Computed values

r2SCAN+rVV10 gives SrIn2S4 in Pnma a volume of 22.3 Å³/atom. In the lab, SrIn2S4 (Fddd) shows a volume of 25.66 Å³/atom (diffraction). r2SCAN predicts that ScHfN₂ (scandium hafnium nitride) in #194 has a volume of 11.4 Å³/atom. r2SCAN+D4 predicts that NbSe₅ (niobium selenide) in #63 has a volume of 25.2 Å³/atom. HSE06 gives La₃SnO₆ (lanthanum tin oxide) in #148 a volume of 17.4 Å³/atom. r2SCAN gives the Cs-Au compound Cs₃Au₂ in #62 a volume of 48.5 Å³/atom. r2SCAN0 gives YHf₇O₁₆ (yttrium hafnium oxide) in #225 a volume of 10.9 Å³/atom. r2SCAN predicts that barium hypomanganate in #166 has a volume of 15.6 Å³/atom. In the lab, it shows a volume of 15.53 Å³/atom (295 K, diffraction). HSE06+D3 gives WMo7F48 in Immm a volume of 18.0 Å³/atom. r2SCAN gives Ce₄Sn₃O₄ (cerium tin oxide) in #38 a volume of 22.3 Å³/atom. r2SCAN+rVV10 gives SbTe2Se6 in P-1 a volume of 31.4 Å³/atom. r2SCAN gives the Mg-Cu-Sn compound MgCuSn₃ in #65 a volume of 24.2 Å³/atom. HSE06 predicts that SrLa₇Y₂₄O₄₈ (strontium lanthanum yttrium oxide) in #2 has a volume of 15.7 Å³/atom. r2SCAN+rVV10 gives MgSnAsP in #24 a volume of 26.0 Å³/atom. r2SCAN+rVV10 gives CdIn4Sb4S in Cm a volume of 32.7 Å³/atom. r2SCAN gives Rb₂₄Pb₇MnF₄₈ (rubidium lead manganese fluoride) in #2 a volume of 20.3 Å³/atom. r2SCAN predicts that Ti3Ga2N in P4132 has a volume of 13.3 Å³/atom. r2SCAN predicts that La₂CuSi₂ (lanthanum copper silicide) in #12 has a volume of 23.0 Å³/atom. HSE06 predicts that Cs₁₂PbHg₁₁Sb₁₂Se₃₆ in #8 has a volume of 35.0 Å³/atom. r2SCAN gives MnGa in R-3m a volume of 14.6 Å³/atom. r2SCANh gives NaAg7Hf4(PO4)8 in P1 a volume of 14.2 Å³/atom. r2SCANh gives 2H-silver aluminum oxide a volume of 10.9 Å³/atom. Measurements on AgAlO2 (P63/mmc) find a volume of 11.09 Å³/atom (diffraction). r2SCAN gives Ti₈Pd₃₀Hg₂C (titanium palladium mercury carbide) in #139 (no spin) a volume of 14.9 Å³/atom. r2SCAN+rVV10 gives La₂Ni₂I (lanthanum nickel iodide) in #12 a volume of 25.9 Å³/atom. HSE06 predicts that Cd₂SiS₄ in #82 has a volume of 23.6 Å³/atom.